{"compound": "DyCuSi", "space_group": "P63/mmc", "method": "DFT-r2SCAN", "volume [Å³ per atom]": 18.4, "experimental value": "volume 18.40 Å³/atom (diffraction)"}
{"compound": "Al₃MgRh₄", "space_group": "P4/mmm, #123", "method": "DFT-r2SCAN", "volume [Å³ per atom]": 13.5}
{"compound": "La₃PTe₂", "space_group": "C2/c, #15", "method": "r2SCAN+rVV10", "volume [Å³ per atom]": 31.6}
{"compound": "C15H9N3O2", "space_group": "P-1", "method": "r2SCAN+rVV10", "volume [Å³ per atom]": 9.5}
{"compound": "AlGa₂Y₂", "space_group": "C2/m, #12", "method": "DFT-r2SCAN", "volume [Å³ per atom]": 21.7}
{"compound": "F₅Li₅NiO", "space_group": "P4/mmm, #123", "method": "r2SCAN+U", "volume [Å³ per atom]": 8.3}
{"compound": "NiUCl6", "space_group": "C2/m", "method": "r2SCAN+U+rVV10", "volume [Å³ per atom]": 25.2}
{"compound": "K₂S₉Sb₂Y₂", "space_group": "Pba2, #32", "method": "DFT-r2SCAN", "volume [Å³ per atom]": 24.7}
{"compound": "Zr4PdAg", "space_group": "P4/mmm", "method": "DFT-r2SCAN", "volume [Å³ per atom]": 20.7}
{"compound": "La(SeO4)Cl", "space_group": "C2/m", "method": "DFT-r2SCAN", "volume [Å³ per atom]": 18.2}
{"compound": "As₄Pd₃ScSr₂", "space_group": "P4̄m2, #115", "method": "DFT-r2SCAN", "volume [Å³ per atom]": 20.9}
{"compound": "SrPd2Al2", "space_group": "I4/mmm", "method": "DFT-r2SCAN", "volume [Å³ per atom]": 20.2}
{"compound": "CuSe₈V₄", "space_group": "F4̄3m, #216", "method": "DFT-r2SCAN", "volume [Å³ per atom]": 20.3}
{"compound": "LaS₆Sm₂Tl₃", "space_group": "C2/m, #12", "method": "r2SCAN+rVV10", "volume [Å³ per atom]": 27.5}
{"compound": "Br₂FKSn", "space_group": "P2₁/m, #11", "method": "r2SCAN+rVV10", "volume [Å³ per atom]": 26.8}
{"compound": "Ti2WGe2", "space_group": "P4/mbm", "method": "DFT-r2SCAN", "volume [Å³ per atom]": 15.5}
{"compound": "CoFe₂O₉Sr₃", "space_group": "C2/m, #12", "method": "r2SCAN+U", "volume [Å³ per atom]": 11.4}
{"compound": "LaErO3", "space_group": "Pnma", "method": "DFT-r2SCAN", "volume [Å³ per atom]": 14.9, "experimental value": "volume 15.00 Å³/atom (diffraction)"}
{"compound": "AgSc₂Zn", "space_group": "Cmcm, #63", "method": "DFT-r2SCAN", "volume [Å³ per atom]": 19.2}
{"compound": "AuNi₂Y₆", "space_group": "Immm, #71", "method": "DFT-r2SCAN", "volume [Å³ per atom]": 24.5}
{"compound": "Cs₂H₆NaV", "space_group": "P3̄m1, #164", "method": "DFT-r2SCAN", "volume [Å³ per atom]": 20.2}
{"compound": "TlMnCrO6", "space_group": "C2", "method": "r2SCAN+U", "volume [Å³ per atom]": 11.0}
{"compound": "Mn13Si3", "space_group": "P4mm", "method": "DFT-r2SCAN", "volume [Å³ per atom]": 12.5}
{"compound": "AlC₃Th₃", "space_group": "P4/mmm, #123", "method": "DFT-r2SCAN", "volume [Å³ per atom]": 19.0}
{"compound": "HfSbTe", "space_group": "Immm, #71", "method": "r2SCAN+rVV10", "volume [Å³ per atom]": 25.1}
{"compound": "La2Pd2Ga3", "space_group": "C2/m", "method": "DFT-r2SCAN", "volume [Å³ per atom]": 20.8}
{"compound": "Ba₂CaCuF₁₄Sb₂", "space_group": "C2/c, #15", "method": "r2SCAN+U", "volume [Å³ per atom]": 15.5}
{"compound": "BaPdSn", "space_group": "P213", "method": "DFT-r2SCAN", "volume [Å³ per atom]": 30.6}
{"compound": "Eu3CrO6", "space_group": "Cmc21", "method": "DFT-r2SCAN", "volume [Å³ per atom]": 14.7}
{"compound": "Au₂Sc", "space_group": "I4/mmm, #139", "method": "DFT-r2SCAN", "volume [Å³ per atom]": 18.3}
{"compound": "Tl2Pb3I8", "space_group": "C2/m", "method": "r2SCAN+rVV10", "volume [Å³ per atom]": 45.5}
{"compound": "Ba2AuP3", "space_group": "Fmmm", "method": "r2SCAN+rVV10", "volume [Å³ per atom]": 26.4}